Computed values

Compound  Space group  Case  Method  Remark  Result  experiment
hexagonal NiPdAs  P-62m  +2.4% uniaxial strain along [11-20]  DFT (PBE)  -  electronic density of states near the Fermi level (within about 0.2 eV) 0.679 states/eV per atom; elastic strain energy 2.045 meV/atom; uniaxial tensile stress (negative in compression) 1.969 GPa  -
trigonal HfSiC2  P3m1  -1% biaxial strain in the (11-20) plane  DFT (PBE)  -  computed direct band gap 0.954 eV  -
RuO2  P42/mnm  -  DFT (PBEsol)  -  volume 10.3 Å^3/atom  volume = 10.46 Å³/atom (diffraction)
tetragonal Pt2HfCo2  I4/mmm  -  DFT (PBE)  -  volume 15.8 Å^3/atom  -
tetragonal Pb3PtSe3Te  P4/mmm  -  PET-MAD-S 1.6 (machine-learned potential)  without LO-TO splitting  highest optical phonon frequency at Γ 129 cm^-1  -
ScGaSb2  R-3m  -  DFT (PBEsol)  -  ρ_calc 6.210 g/cc; mean NN distance 2.878 Å; lattice parameter a 3.882 Å; unit-cell parameter c 22.02 Å; mean distance between the antimony site and the 6 closest atoms 2.897 Å  -
cubic ZnMg3O4  Pm-3m  -1% biaxial strain in the (001) plane  DFT (PBE)  -  elastic strain energy 1.905 meV/atom; mean in-plane stress (negative in compression) -2.993 GPa  -
hcp Ru  P63/mmc  -  PET-OMAD-S (machine-learned potential)  -  volume 13.3 Å^3/atom  volume = 13.57 Å³/atom (diffraction)
monoclinic TaInCl8  P2  -  PBE+D3(BJ)  -  lowest optical phonon frequency at Γ (imaginary shown as negative) 43.68 cm^-1  -
Cd2MgZnS4  P2221  -  PBE+D3  -  volume 23.2 Å^3/atom  -
monoclinic Ru4YLaAs4  C2/m  -  DFT (PBE)  -  mean distance between the arsenic site and the 5 closest atoms 2.495 Å  -
SnCdSSe  R3m  -  PET-OMAD-S (machine-learned potential)  -  E_form -0.48 eV per atom  -
cubic Zn3Na2Te4  P-43m  -  DFT-LDA  -  bulk modulus 38 GPa  -
TaNb2P3  Immm  -  r2SCAN meta-GGA  -  E_form -0.63 eV per atom  -
rhombohedral Ga2In2SbAs3  R3m  -  DFT (PBE)  -  E_form -0.19 eV per atom  -
4H-ZnSe  -  -  GLLB-SC  -  computed band gap 2.12 eV  ZnSe (F-43m): band gap = 2.8 eV (0 K)